Calculated properties

α-Sn (Fd-3m) (-1.6% uniaxial strain along [110]) was studied in DFT-PBEsol, where its longitudinal speed of sound in a polycrystal equals 3.585 km/s, its transverse speed of sound in a polycrystal equals 1.965 km/s and its elastic Debye temperature equals 200.3 K. Experimentally, unstrained Sn (I41/amd) has a transverse speed of sound of 1.67 km/s (298 K). Experimentally, unstrained Sn (gray, Fd-3m) has a Debye temperature of 210 K (calorimetric, low-temperature limit). Experimentally, unstrained Sn (phase not stated) has a longitudinal speed of sound of 3.32 km/s (bulk (plate) velocity).
ordered Sn0.5Ge0.5O2 (Cmmm, #65) was studied in DFT-PBEsol, where its elastic Debye temperature equals 602.0 K.
Within PBEsol+D3(BJ), GaAl2P3 (Imm2) is found to have a volume of 20.1 Å³/atom.
Zr2HfCN2 (P-3m1, #164) was studied in PET-OMat-S (machine-learned potential) (remark: without LO-TO splitting), where its highest zone-center phonon frequency equals 589 cm-1.
Within DFT-PBEsol, 2H-copper gallium oxide (P63/mmc, #194) (remark: doubtful) is found to have a hole mass (harmonic mean over directions) of 3.455 m_e.
Within DFT-PBEsol, iridium is found to have a volume of 14.1 Å³/atom. In the lab, it shows a volume of 14.15 Å³/atom (diffraction).
MgPbSe2 (R-3m, #166) was studied in DFT-PBEsol, where its density equals 6.642 g/cm³, its mean distance to the nearest neighbour equals 2.837 Å, its lattice constant a equals 4.075 Å, its lattice constant c equals 20.32 Å and its mean distance from the Mg site to its 6 nearest neighbours equals 2.770 Å.
TaTiCN (P3m1, #156) (lattice parameters set to ZrTaCN values) was studied in DFT-PBEsol, where its mean distance to the nearest neighbour equals 2.224 Å and its mean distance from the Ti site to its 6 nearest neighbours equals 2.251 Å.
Within DFT-PBEsol, MoNbTa (I4mm, #107) (lattice parameters set to TaWMo values) is found to have a phonon-limited resistivity at 300 K of 8.2 μΩ cm.
Within DFT-PBEsol, CuRuMo2 (P4mm, #99) is found to have a formation energy of 0.22 eV/atom.
Within DFT-PBEsol, rocksalt strontium sulfide (Fm-3m, #225) is found to have a volume of 26.7 Å³/atom. Measurements on it find a volume of 27.14 Å³/atom (diffraction).
Within r2SCAN+D4, cubic aluminum phosphide is found to have a calculated smallest direct gap of 4.024 eV. When AlP (F-43m) is measured, the smallest direct gap is 3.62 eV (experimental value from Madelung's handbook).
AlGa2BN4 (P-42m, #111) (ε_biax = +1.5% in the (001) plane) was studied in DFT-PBEsol, where its transverse speed of sound in a polycrystal equals 5.253 km/s and its elastic Debye temperature equals 811.9 K.
KZnAs (P63/mmc) (+0.5% uniaxial strain along [0001]) was studied in PET-OMat-S (machine-learned potential), where its volume equals 27.5 Å³/atom. In experiments on unstrained KZnAs (P63/mmc), the volume is 26.43 Å³/atom (diffraction).
Within DFT-PBEsol, ordered Sn0.25Si0.25Ge0.5 (P-4m2, #115) is found to have a volume of 24.6 Å³/atom.
NaCl-type tin telluride (lattice parameters set to PbTe values) was studied in DFT-PBEsol, where its mean distance to the nearest neighbour equals 3.221 Å and its mean distance from the Sn site to its 6 nearest neighbours equals 3.221 Å.